Crystal & Symmetry & System & Functional & Calculated band-gap energy [eV] & experiment \\
\hline
Hf$_{4}$Si$_{2}$CP & P-3m1, #164 & - & HSE06 & 0.00 & - \\
MgZn5O6 & C222 & +0.8% biaxial strain in the (010) plane & vdW-DF-cx & 1.18 & - \\
BiAuCa & P6$_{3}$/mmc, #194 & pressurized to 8 GPa & r2SCAN & 0.00 & - \\
MnS2 & P42/mnm & - & r2SCAN & 0.00 & MnS2 (Pa-3): band gap = 2.0 eV (approximate value quoted from Zhou et al.) \\
ZrWTe$_{4}$ & Cmm2, #35 & - & OFR2 & 0.00 & - \\
GdAsSO$_{2}$ & Cm, #8 & - & r2SCAN & 0.00 & - \\
Bi$_{2}$PbS$_{4}$ & R-3m, #166 & -3% biaxial strain parallel to (0001), zero out-of-plane strain & evGW@r2SCAN & 1.13 & - \\
PdMoTe$_{4}$ & P2$_{1}$/c, #14 & - & HSE06 & 0.00 & - \\
AlInCu$_{2}$O$_{4}$ & P2/m, #10 & +1% biaxial strain parallel to (100), zero out-of-plane strain & HSE06 & 2.01 & - \\
LaOsAl4 & Pmma & +2.4% biaxial strain in the (010) plane & r2SCAN+rVV10 & 0.00 & - \\
Sr2AlNbO6 & P4/mmm & -1% uniaxial strain along [001] & HSE12 & 2.26 & - \\
ReWS$_{2}$Te$_{2}$ & Cm, #8 & - & r2SCAN+D3(BJ) & 0.00 & - \\
ZnCd$_{2}$S$_{2}$Te & P3m1, #156 & [1-100] axis strained uniaxially by +1.5% & HSE12s & 0.54 & - \\
Au5Cu3 & P4/mmm & - & PBEsol & 0.00 & - \\
Pb3SeTe2 & P-3m1 & - & PBEsol & 0.49 & - \\
C$_{4}$H$_{12}$Cl$_{2}$CoN$_{20}$ & P4nc, #104 & pressurized to 4 GPa & PBEsol & 0.84 & - \\